{"formula": "BaSrOsH6", "sg": "F-43m", "xc": "GW (G₀W₀@r2SCAN)", "calculated bandgap energy [eV]": 3.61}
{"formula": "Cs3LaSc2S6", "sg": "Cm", "xc": "HISS", "calculated bandgap energy [eV]": 3.48}
{"formula": "MoPdGeSi", "sg": "Pmn21", "xc": "HSE06", "calculated bandgap energy [eV]": 0.00}
{"formula": "CsScS2", "sg": "P63/mmc", "xc": "HSE06", "calculated bandgap energy [eV]": 2.69}
{"formula": "Cd6STe5", "sg": "P-3m1", "xc": "HSE06", "calculated bandgap energy [eV]": 0.00}
{"formula": "Ca2Mn4PbGe3", "sg": "Amm2", "case": "keeping the Ba2Mn4PbGe3 lattice", "xc": "PBEsol", "calculated bandgap energy [eV]": 0.00}
{"formula": "Ba2CaSb2", "sg": "P-3m1", "xc": "vdW-DF-cx", "calculated bandgap energy [eV]": 0.62}
{"formula": "ordered Hf0.5Ti0.5Ge2", "sg": "Amm2", "xc": "PBEsol+DMFT", "calculated bandgap energy [eV]": 0.00}
{"formula": "LaBiAl2O6", "sg": "R3", "case": "under biaxial strain of +2% in the (0001) plane", "xc": "CAM-B3LYP+SOC", "calculated bandgap energy [eV]": 6.79}
{"formula": "BAlAs2", "sg": "Pmm2", "case": "under biaxial strain of +1.5% in the (001) plane", "xc": "r2SCAN+D3(BJ)", "calculated bandgap energy [eV]": 0.48}
{"formula": "ordered Ga0.75Al0.25P", "sg": "I-42m", "xc": "revPBE0", "calculated bandgap energy [eV]": 2.98}
{"formula": "nickel(II) tungstate", "sg": "P2/c", "xc": "HSE06", "remark": "not the ground state", "calculated bandgap energy [eV]": 3.61, "experiment": "optical gap = 3.0 eV (from a Tauc plot that assumes an indirect gap, at room temperature, by optical absorption, on a platelet of compacted powder)"}
{"formula": "Sr6ZrO8", "sg": "Fm-3m", "case": "external pressure of 4 GPa", "xc": "r²SCAN", "calculated bandgap energy [eV]": 4.37}
{"formula": "BaLa2O2", "sg": "I4/mmm", "xc": "HSE06", "calculated bandgap energy [eV]": 0.00}
{"formula": "CuAgSn8", "sg": "C222", "xc": "HISS", "calculated bandgap energy [eV]": 0.00}
{"formula": "ZrPd2Cd", "sg": "Fm-3m", "xc": "TM", "calculated bandgap energy [eV]": 0.00}